DFT results

Formula  Space group  System  Functional  Remark  Result  experiment
tripotassium antimonide  P63/mmc, #194  -  r2SCAN+rVV10  -  magnetic moment per atom 0.0 μB per atom  -
EuRu2C2  Fddd, #70  (111) face  RPBE  -  dissociation barrier of adsorbed CO (RPBE) 2.05 eV; RPBE activation energy for CO dissociation from the gas phase 0.51 eV; DFT-RPBE energy of side-by-side CO dissociation products -0.41 eV; CO dissociation TS energy (RPBE) 0.51 eV; RPBE molecular adsorption energy of CO -1.54 eV  -
LaCuPb  P63mc, #186  -  r2SCAN  -  calculated density 8.91 g/cc; energy relative to competing phases 24 meV/atom; cohesive energy per atom 4.08 eV per atom; electronic density of states at the Fermi level N(EF) 0.10 per eV per atom  -
BaYGa4  P6/mmm, #191  -  PBE  -  mean atomic volume 25 A^3/atom  -
CuGaS2 containing 10^20 Zn atoms/cm³, grown at 950 °C, anion richness 1 (0 = anion-poor, 1 = anion-rich) and copper share 1  -  -  VASP (PBEsol)  in holes, at the solubility limit  log₁₀(doping limit/cm⁻³) 21.01  -
Ni3GaAl2  P-3m1, #164  -  r2SCAN  -  magnetic moment per atom 0.0 μB per atom  -
Ba5Nb2O10  C2  -  r2SCAN  -  calculated density 6.11 g/cc; cohesive energy per atom 6.11 eV per atom  -
HfO2: polar orthorhombic HfO2 with 1 Al added, and 1 Hf and 2 O removed, in charge state +1, structure f793d2  -  -  r2SCAN  -  relative energy (starting structure = 0) -0.25 eV  -
L12 Zr3In  -  -  PBE  -  magnetic moment per atom 0.0 μB per atom  -
InBr2F  C2/m  -  r2SCAN+rVV10  -  effective hole mass mh* along the direction of largest mass 8.54 m_0; splitting between the top two valence bands at the VBM 0.51 eV; minimum energy separation to the next conduction band for states near the CBM 0.95 eV; minimum energy spacing between the highest and second-highest valence bands near the band edge 0.06 eV  -
Tl2CuPS4  C222  -  rev-vdW-DF2  -  formation enthalpy -0.4 eV per atom  -
Zn3BeS4  R3m, #160  -  r2SCAN+rVV10  -  formation enthalpy -1.0 eV per atom  -
CsY2CuO4  P-6m2, #187  -  DD-r2SCANH with spin-orbit coupling  -  calculated band gap 4.1 eV  -
TmPt3  Pm-3m  -  r2SCAN  -  calculated density 18.74 g/cc; energy relative to competing phases -140 meV/atom; electronic density of states at the Fermi level N(EF) 0.72 per eV per atom  -
Ca2ZnBi2  Cmc21  -  r2SCAN+rVV10  -  calculated density 6.42 g/cc; energy relative to competing phases 8 meV/atom; cohesive energy per atom 3.03 eV per atom  -
Tl2CaXeSe2  R-3m  -  r2SCAN+rVV10  -  calculated density 5.78 g/cc; energy relative to competing phases 38 meV/atom; cohesive energy per atom 3.03 eV per atom  -
TaRhTe2  P3m1  -  HSE06  -  calculated min. direct gap 1.13 eV  -
Ag2Si4O9  P1, #1  -  r2SCAN  -  mean atomic volume 15 A^3/atom  -
barium tellurite  P21/m, #11  -  HSE06  -  calculated min. direct gap 3.88 eV  smallest direct gap 3.8 eV (powder, diffuse reflectance)
KBaPt2  Pmmn, #59  -  PBE  -  magnetic moment per atom 0.0 μB per atom  -
BeWN2  P63/mmc, #194  -  r2SCAN  -  calculated density 10.98 g/cc; cohesive energy per atom 6.06 eV per atom  -
Ruddlesden–Popper Sr3Ti2O7  I4/mmm  -  r2SCAN  -  formation enthalpy -3.4 eV per atom  -
chlorodimethylborane at 100 °C  -  -  B3LYP-D3(BJ)  -  reaction energy E_rxn on the oxide substrate -0.49 eV  -
YCuSe2  P3m1, #156  -  HSE06  -  calculated min. direct gap 2.50 eV  -